triclinic LiCdBO₃ (space group P-1, triclinic)
functional: DFT (r2SCAN)
elastic shear modulus: 35 GPa
E: 92 GPa

monoclinic intermetallic Mn₆CoRu (space group C2/m, monoclinic)
functional: DFT (r2SCAN)
remark: the magnetic order is undecided
highest magnetic moment on any atom: 3.54 Bohr magnetons
μ_0M_s: 0.00 T
abs((N_↑ − N_↓)/(N_↑ + N_↓)) at EF: 0.00 %
energy of the lowest non-ferromagnetic order relative to the ferromagnetic state: -262 meV per magnetic atom

rhombohedral silver molybdenum sulfide AgMo₆S₈ (space group R-3, rhombohedral), double counting: fixed, kelvin: 600
functional: PBEsol+DMFT at 600 K with a fixed double counting
magnetic-ion PDOS normalized to the total DOS at the poorer DMFT gap edge (0 when the gap is absent or determined by a wide band): 0.00 %

triclinic titanium vanadium oxide Ti₁₅VO₂₄ (space group P1, triclinic)
functional: r²SCANh
volume per atom: 10.5 Å³/atom

VO₂(B) (space group C2/m, monoclinic)
functional: DFT (r2SCAN)
ΔEf: -2.64 eV atom⁻¹
lab value: V2O4 (alpha, P21/c): formation enthalpy = -1427.2 kJ/mol, or -2.4653 eV/atom (298 K)

Mg3SbN (space group Pm-3m)
functional: r²SCAN+rVV10
elastic shear modulus: 70 GPa
E: 166 GPa

hexagonal intermetallic MgMn₂ (space group P6₃/mmc, hexagonal)
functional: DFT (r2SCAN)
incompressibility: 53 GPa

V₂AlC MAX phase (space group P6₃/mmc, hexagonal)
functional: DFT (r2SCAN)
incompressibility: 186 GPa
lab value: bulk modulus = 201 GPa (powder, synchrotron X-ray diffraction in diamond-anvil cell)